Within a hydrogen-like model (on r²SCAN's band mass), a Ga interstitial in CuHg$_2$BSe$_4$ [I-4, #82] (remark: a hydrogen-like estimate) is found to have an E$_C$ − E$_D$ (HSE06) of 0.00 eV.

Mg$_2$ZnSe$_2$S [Cmc2$_1$, #36] was studied in r²SCAN, where its mass per unit volume equals 3.53 g/cc, its energy relative to competing phases equals 30 meV per atom and its E$_{coh}$ per atom equals 3.45 eV per atom.

antiperovskite Sr$_3$SnO [Pm-3m, #221] was studied in HSEsol, where its formation energy equals -1.6 eV per atom.

Within r²SCAN, a neutral Ca vacancy in CaZr(BO3)2 [R-3] (Ca-rich) is found to have a defect formation energy of 11.7 eV.

Within r²SCAN, the (101) surface of Nb3Mo [P4/mmm] is found to have an E$_{surf}$ of 2.7 J/m2.

Ta$_2$NbRh$_3$(304) [Pmma, #51] was studied in r²SCAN, where its WF equals 4.5 eV.

Within r²SCAN+U, olivine-type calcium orthogermanate is found to have a cell volume per atom of 14 Å³/atom. Experimentally, it has a volume of 14.46 Å³/atom (295 K, diffraction).

Within r²SCAN, GdRh$_2$Zn [P4/mmm, #123] is found to have a bulk modulus B$_0$ of 140 GPa.